Calculated properties

Q: What does PBEsol give for MoNbSi6W (Fmm2, orthorhombic) (biaxial ε_∥ = +1.6%, (001) plane)?
A: The calculated band gap is 0.0 eV.

Task: estimate the PET-OMat-S (machine-learned potential) result for BaPb7Zn4S12 (Pm) (remark: without LO-TO splitting).
Answer: highest zone-center phonon frequency 302 cm⁻¹

Q: What does PBE+D3(BJ) give for NbSe3TeW (P3m1, trigonal)?
A: The lattice constant a is 3.386 Å, the lattice constant c is 12.98 Å, the density is 8.261 g/cm³, the mean distance to the nearest neighbour is 2.595 Å, the shortest distance from W to its first shell of neighbours is 2.554 Å and the longest distance from W to its first shell of neighbours is 2.557 Å.

Q: What does PBE give for L12 Ni3Fe (Pm-3m)?
A: The net magnetic moment is 1.2 μB per atom.
Experimentally, it has a saturation moment per atom of 1.2 μB (Cu3Au type, 0 K, ordered state).

Q: What does LDA give for GeO6Sc2Ti (R3, rhombohedral) (biaxial ε_∥ = +1%, (0001) plane)?
A: The volume is 11 Å³ per atom.

Task: estimate the SCAN result for CoFe2Ni (P2/m, monoclinic).
Answer: net magnetic moment 2.0 μB per atom

Q: What does LDA give for LaInSb (I41md)?
A: The calculated band gap is 0.0 eV.

Q: What does SevenNet-0 (machine-learned potential) give for ClLuO4Y2 (P4/mmm, tetragonal)?
A: The lowest optical phonon at the zone centre (negative if imaginary) is -66.18 cm⁻¹.

Q: What does rev-vdW-DF2 give for Ge2SSe (Pmn2_1, orthorhombic) (uniaxial strain ε = -1.5% along [100])?
A: The volume is 22 Å³ per atom.

Task: estimate the PBE result for CrCsP2Se7 (C2, monoclinic) (uniaxial strain ε = +1% along [100]).
Answer: largest spin moment on one atom 2.847 μB, energy relative to the unstrained cell 0.431 meV/atom and uniaxial stress, positive in tension 0.438 GPa

Task: estimate the r2SCAN+rVV10 result for LiPd4AgAl2 (R-3m).
Answer: density of states within about 0.2 eV of the Fermi level 0.370 states/eV per atom

Q: What does PBE+D3(BJ) give for WReS2Se2 (P3m1)?
A: The density of states at the Fermi level is 0.527 states/eV per atom.

Task: estimate the r2SCAN result for CoGe2KO6 (C2/c, monoclinic).
Answer: net magnetic moment 0.0 μB per atom

Q: What does PBEsol give for Fe3Y (R-3m, rhombohedral)?
A: The lattice constant a is 4.981 Å, the lattice constant c is 23.82 Å, the density is 7.487 g/cm³, the mean distance to the nearest neighbour is 2.524 Å, the shortest distance from Y to its first shell of neighbours is 2.876 Å and the longest distance from Y to its first shell of neighbours is 3.381 Å.
Measurements on it find a = 5.133, c = 24.6 Å (PuNi3 type).

Task: estimate the r2SCAN result for Br3NY2 (Ibam, orthorhombic).
Answer: volume 24 Å³ per atom

Q: What does SevenNet-l3i5 (machine-learned potential) give for cubic F3RbZn (biaxial ε_∥ = +1.5%, (111) plane)?
A: The volume is 15 Å³ per atom.
Experiment gives unstrained F3RbZn (P63/mmc) a volume of 14.50 Å³/atom (diffraction).

Task: estimate the r2SCAN+rVV10 result for HfSnSe4 (P-3m1).
Answer: volume 26 Å³ per atom

Q: What does r2SCAN give for Li5NbO5 (C2/m, monoclinic) (remark: doubtful: it includes the strain energy of another functional's geometry)?
A: The formation energy is -2.5 eV per atom.

Task: estimate the PBEsol result for a two-dimensional crystal of SSeV (both in-plane lattice constants changed by +1%).
Answer: work function 5.2 eV

Task: estimate the PBE+D3(BJ) result for 2H-SSeW (P6_3mc, hexagonal) (biaxial ε_∥ = +1%, (0001) plane).
Answer: lowest optical phonon at the zone centre (negative if imaginary) 27.33 cm⁻¹, mean electronic relative permittivity 12.53 and long-wavelength refractive index (mean over directions) 3.540

Q: What does HSE06@PBE give for a two-dimensional crystal of Mo2S3Se (both in-plane lattice constants changed by +0.8%)?
A: The ionization potential is 5.9 eV.

Task: estimate the SevenNet-0 (machine-learned potential) result for Ni2PdPt (P2/m, monoclinic).
Answer: bulk modulus 200 GPa

Q: What does PBE give for Dy2Ge6MnZn2 (Cmcm, orthorhombic)?
A: The volume is 19 Å³ per atom.

Task: estimate the PBE result for AlAsGa3N3 (Cm, monoclinic).
Answer: formation energy -0.4 eV per atom